r2SCAN-L predicts that HfAuGa (F-43m) has a m_h* (harmonic average over directions) of 0.515 m0.
MVS gives M-YTaO4 (C2/c) (at 3 GPa) a calculated bandgap energy of 4.94 eV. In experiments on YTaO4 (C2/c) at ambient pressure, the band gap is 5.0 eV (transmittance).
B3PW91 predicts that Ba₃Lu₄O₉ (#146) ((101̄0) biaxial strain, ε = +2.4%) has a calculated smallest valence-to-conduction band gap at the same k-point of 5.202 eV. Experimentally, unstrained Ba3Lu4O9 (R3) has a band gap of 5.64 eV (powder, diffuse reflectance).
r2SCAN gives CoWMo₆ (#12) (remark: not the ground state) a density of states N(E) averaged over approximately E_F ± 0.4 eV of 0.640 states/eV per atom, a spin polarization around the Fermi energy of -0.14 %, a max. Γ phonon freq. (computed cell) of 264.6 cm-1 and a maximum atom-resolved spin moment of 1.898 Bohr magnetons.
HSE06 predicts that Fe₂PdPt (#119) (remark: doubtful: this method may have relaxed the cell to another structure than the given one) has a magnetic moment per atom of 1.85 μB per atom.
r2SCAN predicts that ordered CdS₀.₄Se₀.₆ (#160) has a lowest Γ-point phonon frequency excluding acoustic modes (imaginary reported as negative) of 24.90 cm-1.
HSE06 gives CaPdO₃ (#148) a calculated bandgap energy of 3.08 eV.
PBEsol gives Zr₂Mo₃Ir (#166) a density of states N(E) averaged over approximately E_F ± 0.2 eV of 0.762 states/eV per atom, a polycrystalline shear modulus in the Voigt-Reuss-Hill approximation of 66.44 GPa, a Young's modulus (Voigt–Reuss–Hill average) of 181.1 GPa, a C11 of 314.5 GPa, a C12 of 180.8 GPa and a C13 of 157.4 GPa.
HISS predicts that ordered AgGe₀.₅Sn₀.₅ (#123) has a calculated bandgap energy of 0.00 eV.
HSE03 gives HfMoSn₂S₈ (#12) (pressurized to 0.5 GPa) a calculated bandgap energy of 0.00 eV.
PBEsol gives KBC (#194) a bulk modulus K of 126 GPa.
optPBE-vdW predicts that ordered Sc₀.₂₅Al₀.₇₅N (#38) has a max. Γ phonon freq. (computed cell) of 787.6 cm-1.
PBEsol predicts that Ta₂CSi (#26) (remark: without LO-TO splitting) has a highest optical phonon frequency at Γ of 592 cm-1.
EAM (force field) gives Ti2WAl9 (Fmmm) (remark: doubtful: it relaxed to a cell whose proportions differ from the given one's by over 8%) a polycrystalline shear modulus in the Voigt-Reuss-Hill approximation of 25.76 GPa, a Young's modulus (Voigt–Reuss–Hill average) of 69.49 GPa, a ν_H of 0.349, an aggregate compressional wave velocity V_P of 5.081 km/s, a polycrystalline transverse sound velocity of 2.448 km/s and a θ_D^el of 319.8 K.
LDA predicts that Mg₂Pb₃S₃Se₂ (#166) ((101̄0) biaxial strain, ε = -1%) has an E_strained − E_unstrained of 1.694 meV atom⁻¹ and an average in-plane stress (tensile positive) of -1.172 GPa.
PBEsol gives YHf₂NbO₈ (#82) a m_h* (harmonic average over directions) of 1.831 m0.
r2SCAN+D3(BJ) predicts that NaPt₂Se₃ (#166) (remark: doubtful) has an average high-frequency dielectric constant of 10.82 and a long-wavelength refractive index n_∞ averaged over polarisation directions of 3.289.
r2SCAN gives BeCdSSe (#26) an atomic volume of 20.8 Å³ per atom.
PBEsol predicts that Sr₂GeO₄ (#40) has a low-frequency dielectric constant of 13.5.
PBEsol predicts that HfNb₂Mn₃ (#123) has a C13 of 118.7 GPa, a C33 of 397.4 GPa, a C44 of 59.40 GPa, a maximum atom-resolved spin moment of 0.145 Bohr magnetons, a ν_H of 0.324 and an aggregate compressional wave velocity V_P of 5.651 km/s.
HSE06 predicts that CuInGeS4 (I-4) has a calculated bandgap energy of 2.43 eV.
LDA predicts that MgTe (#136) (remark: without LO-TO splitting) has a highest optical phonon frequency at Γ of 282 cm-1.
PET-OMat-S (machine-learned potential) gives LuLi₂GaS₄ (#82) (remark: without LO-TO splitting) a highest optical phonon frequency at Γ of 342 cm-1.
r2SCAN gives TiPdGe (#189) ((0001) biaxial strain, ε = +2.4%) an atomic volume of 15.8 Å³ per atom. Measurements on unstrained TiPdGe (P-62m) find a volume of 15.52 Å³/atom (293 K, diffraction).
r2SCAN gives YMn₂Al₂C (#123) a magnetic moment per atom of 0.45 μB per atom.
HSE06 gives KRbHgTe (#216) a ρ_calc of 4.812 g/cm3, a ⟨d_NN⟩ of 3.702 Å, a lattice parameter a of 8.549 Å and a mean K-site bond distance (CN = 8) of 3.702 Å.
rVV10 predicts that AlAsSiSe (#156) (uniaxially strained by +2% along [112̄0]) has an E_strained − E_unstrained of 2.832 meV atom⁻¹ and a uniaxial normal stress (compression negative) of 1.798 GPa.
PET-MAD-S 1.6 (machine-learned potential) gives Sc2Au2CuZnAl2 (P-4m2) a polycrystalline shear modulus in the Voigt-Reuss-Hill approximation of 30.27 GPa, a Young's modulus (Voigt–Reuss–Hill average) of 82.80 GPa, a C11 of 153.2 GPa, a C12 of 69.13 GPa, a C13 of 90.83 GPa and a C33 of 129.9 GPa.
SOGGA gives PbCd₅Te₂S₄ (#1) a mixing energy relative to PbCd₅S₆ and PbCd₅Te₆ in the R3 structure of 1.310 meV atom⁻¹.
PBEsol predicts that B2 RhAl ((110) biaxial strain, ε = -2%) has a lowest Γ-point phonon frequency excluding acoustic modes (imaginary reported as negative) of 278.2 cm-1.
GFN1-xTB (tight binding) gives ordered Si₀.₅Sn₀.₅ (#69) ((010) biaxial strain, ε = -0.8%) (remark: doubtful: it relaxed to a cell whose proportions differ from the given one's by over 8%) an E_strained − E_unstrained of 1.051 meV atom⁻¹ and an average in-plane stress (tensile positive) of -0.599 GPa.
PET-OMat-S (machine-learned potential) gives Ta₂WRu₂ (#107) (remark: doubtful: the cell is unstable against strain in DFT) a polycrystalline shear modulus in the Voigt-Reuss-Hill approximation of 56.29 GPa, a Young's modulus (Voigt–Reuss–Hill average) of 156.5 GPa, a C11 of 280.6 GPa, a C12 of 242.2 GPa, a C13 of 186.2 GPa and a C33 of 347.2 GPa.